First-principles data

Si: silicon with 1 B and 3 O added, and 1 Si removed, in charge state −1, structure 1a837c was studied in our DFT code (PBEsol), where its energy relative to the starting structure equals 0.22 eV. wolframite-type scandium tantalate was studied in r2SCAN, where its E_f equals -3.49 eV/atom. the type-B CoSi2/Si interface with 1/3 ML B in plane 2 and a doping concentration of 2.5 × 10²⁰ cm⁻³ was studied in our DFT code (PBE), where its interfacial work of separation equals 2.65 J m-2, its depth at which the Fermi level lies in the slab's own bands equals 0.071 eV and its log10 of ρ_c for the p-type contact equals -9.16 Ω cm². Ni4GaGe3 (space group P21/m, #11) was studied in r2SCAN, where its E_f equals -0.28 eV/atom. Ca2Au3 (space group Cmcm) was studied in PBE, where its E_f equals -0.74 eV/atom. BiRhF8 (space group P-1, #2) was studied in HSE06, where its calculated bandgap equals 2.17 eV. Within PET-MAD corrected by r2SCAN+rVV10, by classical dynamics, CsAgBr2 (space group Cmcm, #63) (element: Ag, temperature: 600, vacancies: 0) (remark: an upper limit) is found to have a base-10 logarithm of the tracer self-diffusion coefficient of silver at 600 K with no defects introduced (value or upper bound) of -8.44 log₁₀ of cm²/s and a base-10 logarithm of the silver ion conductivity (or its upper limit) in the pristine crystal at 600 K from molecular dynamics using a DFT-corrected interatomic potential of -4.10 S/cm. Within HSE06, Li2PbCl6 (space group P-31m, #162) is found to have a calculated direct band gap of 2.73 eV. CaGe (space group Cmcm, #63) was studied in r2SCAN, where its average volume per atom equals 24.6 Å³ per atom. Within r2SCAN, the RaAl2Ge2 (110) surface (space group P4/nmm, #129) is found to have a work function Φ of 3.69 eV. When Cd2GeO4 (Pnma) is measured, the band gap is 3.15 eV (powder, photoelectrolysis spectra). Within r2SCAN+rVV10, cadmium orthogermanate (Cd2GeO4) (space group Pna21, #33) is found to have a calculated bandgap of 1.41 eV. an AlGa3P4 region 2.5 µm thick with a doping level of 8 × 10¹⁵ cm⁻³ was studied in band-to-band tunnelling in the simulated diode, from HSE06-matched PBE bands (remark: an upper limit), where its tunneling current density at breakdown (log10) equals -20 A/cm². Within our DFT code (rVV10), Mg(pyrazine)2SiF6 at +1% strain is found to have a largest free sphere diameter D_f of 3.62 Å, a CO2 binding energy of 48.3 kJ/mol and a C2H2 binding energy of 54.0 kJ/mol. Rb3BiBr6 (space group R-3, #148) was studied in r2SCAN+rVV10, where its average volume per atom equals 40.7 Å³ per atom. As measured, CdSiO3 (P21/c) has a volume of 12.62 Å³/atom (293 K, diffraction). CdSiO3 (space group R-3) was studied in r2SCAN, where its average volume per atom equals 10.3 Å³ per atom. UZrB24 (space group R-3m, #166) was studied in the Hubbard-I limit (on PBEsol, with multiplets scaled as the lanthanides' are), where its valence of the f ion in the Hubbard-I limit equals 4 and its energy cost of promoting an electron from the occupied bands into the f states within Hubbard-I equals 0.5 eV. Within HSE06, Li3OI (space group Pm-3m, #221) is found to have a calculated bandgap of 5.35 eV. Within HSE06, Ca(OH)2 (space group Pnma) is found to have a calculated direct band gap of 6.41 eV. B-doped diamond (C) with N_B = 10^20.05 cm⁻³ and T_growth = 1700 °C was studied in VASP (PBEsol with hybrid band edges), where its log10 p (cm^-3) equals 18.32, its common logarithm of the solubility per cubic centimeter equals 19.76 and its chemical-potential supersaturation equals 0.202 eV. NdNiSb2 (space group P4/nmm, #129) (face: (0 0 1)) was studied in a learned potential, on slabs that it relaxed and DFT didn't, where its mean surface energy γ of the equilibrium morphology (slabs relaxed by ML force field, not by DFT) equals 1.11 J m-2, its percentage area of the dominant form in the equilibrium habit, from slabs optimised with a machine-learned interatomic potential and not DFT equals 33 %, its Wulff shape flatness (MLIP-relaxed slabs, no DFT relaxation) equals 1.09, its equilibrium morphology elongation (slabs optimised with an ML potential, not with DFT) equals 1, its Wulff particle sphericity Ψ (surface slabs relaxed by a machine-learning force field, not DFT) equals 0.96 and its Wulff area fraction of {001} from slabs relaxed with a machine-learned potential and not with DFT equals 4 %. ErOsSi (space group P-62m, #189) was studied in r2SCAN, where its E_f equals -0.74 eV/atom. Th3Pt4Cu4 (space group Immm) was studied in r2SCAN, where its E_f equals -0.79 eV/atom. MoS2: monolayer MoS2 with 1 Mo and 2 S removed, structure 6a38ce was studied in r2SCAN, where its energy relative to the starting structure equals -0.44 eV. scheelite hafnium germanate was studied in HSE06, where its calculated bandgap equals 6.25 eV. When TlAlF4 (I4/mcm) is measured, the volume is 14.11 Å³/atom (diffraction). Within r2SCAN, thallium tetrafluoroaluminate (TlAlF4) (space group I4/mcm, #140) is found to have an average volume per atom of 13.7 Å³ per atom. Ba2EuAu2 (space group P-3m1, #164) was studied in PBE, where its mass per unit volume equals 6.55 g cm⁻³, its formation energy with respect to competing phases equals 54 meV atom⁻¹, its cohesive energy equals 2.96 eV/atom and its electronic density of states at the Fermi level N(E_F) equals 0.79 per eV per atom. the BaY2NiO5 (001) surface (space group P4/mbm, #127) (nonmagnetic calculation) was studied in r2SCAN, where its γ_surf equals 1.57 J m-2. the 4H polytype of SiC containing 10^20.08 Al dopant atoms/cm³ after growth at 2030 °C in a 10^−1 bar hydrogen ambient with anion share 1 was studied in HSE06 with charged-cell correction (remark: hydrogen from H2 or its compound with the anion, whichever gives it the lower chemical potential), where its acceptor ionisation energy equals 0.213 eV. Within r2SCAN, SmNiSb (space group P63/mmc, #194) is found to have an E_f of -0.92 eV/atom. Within r2SCAN+rVV10, SrMg2Pd (space group Cmcm, #63) is found to have an average volume per atom of 25.0 Å³ per atom. Li4(SO4)S (space group I41/amd, #141) was studied in r2SCAN, where its calculated bandgap equals 4.61 eV. the BaRu2Si2 (001) surface (space group I4/mmm, #139) was studied in PBE, where its work function Φ equals 1.43 eV.